DFT results

formula, space group, case, method, volume [Å³ per atom], measured
VPd2Ag intermetallic, "P4/mmm, #123", -, DFT-LDA, 14, -
W2IrRh intermetallic, "P4/mmm, #123", -, BEEF-vdW, 15, -
Mn5Fe3, R32, -, DFT (PBEsol), 11, -
Cd6S3Se2Te, "P31m, #157", -, PET-OMat-S (machine-learned potential), 29, -
Cd2MgS2Te, "Imm2, #44", -, DFT-LDA, 26, -
Sr4ZnAu intermetallic, "P4/mmm, #123", -, DFT (r2SCAN), 38, -
VZn3 intermetallic, "Pm-3m, #221", -, DFT (r2SCAN), 14, volume = 14.24 Å³/atom (diffraction)
MgNaAgSnS4, "I-4, #82", +1.6% uniaxial strain along [001], DFT (r2SCAN), 25, -